r2SCAN+rVV10 run on triclinic CO₇Ta₂ in P-1 finished: ΔEf = -2.57 eV atom⁻¹
r2SCAN fit to orders run on NiAs-type MnSe in P6₃/mmc, transition: Néel finished: mean-field Néel temperature T_N from energy mapping = 619 K, paramagnetic Curie temperature θp by total-energy mapping of magnetic orders = -913 K, magnon bandwidth W from a fit to the energies of magnetic configurations = 66 meV, spin-wave velocity (total-energy mapping) = 30.5 km s⁻¹ [lab value: MnSe (α, Fm-3m): Curie-Weiss temperature -361 K (magnetic susceptibility)]
r2SCAN run on tetragonal Fe₄Ga₈Y in I4/mmm (remark: the magnetic order is undecided) finished: total magnetic moment per atom = 0.00 μB per atom
r2SCAN run on Ti2MoFe6 in P63/mmc finished: volume per atom = 13.1 Å³/atom
r2SCAN run on orthorhombic LaCmAu₂ in Pbcm finished: ΔEf = -0.85 eV atom⁻¹
r2SCAN run on trigonal MgRu in P321 finished: ρ_calc = 6.53 g/cc, energy relative to the most stable decomposition products = 50 meV atom⁻¹, cohesive energy per atom = 4.07 eV atom⁻¹, DOS at EF = 0.50 per eV per atom
HSE06 fit to orders run on orthorhombic O₅W₂ in Cmcm, transition: Néel finished: molecular-field Néel point (HSE06 fit to ordered spin states) = 623 K, Curie–Weiss temperature ΘCW from a spin-model fit to HSE06 energies of magnetic orders = -511 K, spin-wave bandwidth (HSE06, total-energy mapping) = 195 meV, spin-wave speed c from a spin model fitted to HSE06 energies of magnetic orderings = 57.9 km s⁻¹
r2SCAN+U+rVV10 run on triclinic FeNb₂O₇ in P-1 finished: maximum on-site magnetic moment = 3.89 μ_B, net magnetization = 0.04 T, ferromagnetic stabilization energy relative to the lowest competing magnetic order = -81 meV per magnetic atom
r2SCAN+U run on TiSi2O5 in P1 finished: volume per atom = 14.2 Å³/atom
r2SCAN run on hexagonal C₂Mn₂SiTi in P6₃/mmc finished: shear modulus = 107 GPa, modulus of elasticity = 272 GPa
r2SCAN run on MnCo3NiAl4 in Cmmm finished: ρ_calc = 6.25 g/cc, energy relative to the most stable decomposition products = 37 meV atom⁻¹, cohesive energy per atom = 4.53 eV atom⁻¹, DOS at EF = 0.29 per eV per atom
HSE06 run on tetragonal MgO₆RhSr₂ in I4/m finished: maximum on-site magnetic moment = 1.33 μ_B, net magnetization = 0.00 T, ferromagnetic stabilization energy relative to the lowest competing magnetic order = -35 meV per magnetic atom
r2SCAN run on hexagonal Li₂Mo₃N₆V in P6₃22 finished: total magnetic moment per atom = 0.09 μB per atom
r2SCAN run on perovskite CaMnO₃ in Pnma, (010) slab (remark: may be polar) finished: surface energy γ = 1.43 J m⁻²
OFR2 run on tetragonal CoFe in P4/mmm finished: volume per atom = 11.0 Å³/atom [lab value: CoFe (Pm-3m): volume 11.66 Å³/atom (diffraction)]
r2SCAN run on cubic Mn₂RhTi in Fm-3m finished: volume per atom = 14.3 Å³/atom